First-principles data

As measured, Ge3N4 (Fd-3m) has a = 8.213 Å (γ, spinel). When spinel Ge$_3$N$_4$ is calculated with DFT-r2SCAN, the lattice constant a is 8.215 Å. In experiments on CsPbI3 (Pnma), a = 10.45, b = 4.796, c = 17.76 Å (single crystal, 295 K, single-crystal X-ray diffraction, on the paper's own axes). We ran DFT-PBE on δ-CsPbI$_3$ [Pnma, orthorhombic] and found that its lattice constant a is 10.887 Å, its lattice constant b is 4.891 Å and its lattice constant c is 18.210 Å. When LaAgSb2 (P4/nmm) is measured, a = 4.391, c = 10.848 Å (tetragonal ZrCuSi2-type, powder XRD). We ran vdW-DF-cx on the lanthanum silver antimonide LaAgSb$_2$ [P4/nmm, tetragonal] and found that its lattice constant a is 4.393 Å and its lattice constant c is 10.660 Å. Experimentally, WSi2 (I4/mmm) has a = 3.2, c = 7.81 Å (C11b). We ran optB86b-vdW on tetragonal WSi$_2$ and found that its lattice constant a is 3.223 Å and its lattice constant c is 7.853 Å. Experimentally, Cu3SbSe3 (Pnma) has a = 7.987, b = 10.614, c = 6.837 Å (diffraction, on the paper's own axes). When bytízite (Cu$_3$SbSe$_3$) is calculated with BEEF-vdW, the lattice constant a is 8.096 Å, the lattice constant b is 10.633 Å and the lattice constant c is 7.207 Å. In the lab, HfO2 (P21/c) shows a = 5.116, b = 5.172, c = 5.295 Å (on the paper's own axes). We ran r2SCAN+D3 on monoclinic HfO$_2$ and found that its lattice constant a is 5.097 Å, its lattice constant b is 5.180 Å, its lattice constant c is 5.270 Å and its cell angle β is 99.36 degrees. When CePO4 (P21/c) is measured, b = 7.016 Å (diffraction, on the paper's own axes). We ran rVV10 on CePO4 [P21/c] and found that its lattice constant a is 6.545 Å, its lattice constant b is 7.087 Å, its lattice constant c is 8.290 Å and its cell angle β is 126.47 degrees. When RhGa3 (P42/mnm) is measured, a = 6.481, c = 6.527 Å (powder XRD). When RhGa$_3$ intermetallic [P4$_2$/mnm, tetragonal] is calculated with optB86b-vdW, the lattice constant a is 6.513 Å and the lattice constant c is 6.628 Å. Experimentally, TmAu2 (I4/mmm) has a = 3.644, c = 8.896 Å (diffraction). We ran HSE06+D3 on TmAu$_2$ intermetallic [I4/mmm, tetragonal] and found that its lattice constant a is 3.597 Å and its lattice constant c is 8.825 Å. Experimentally, Be2C (Fm-3m) has a = 4.33 Å (CaF2 type). We ran vdW-DF2 on antifluorite Be$_2$C and found that its lattice constant a is 4.346 Å. We ran vdW-DF-cx on Rb$_3$Nb$_2$AsSe$_{11}$ [Cc, monoclinic] and found that its lattice constant a is 14.953 Å, its lattice constant b is 13.231 Å, its lattice constant c is 9.948 Å and its cell angle β is 98.98 degrees. We ran B3LYP on Mo2BC [Cmcm] and found that its lattice constant a is 3.113 Å, its lattice constant b is 17.559 Å and its lattice constant c is 3.069 Å.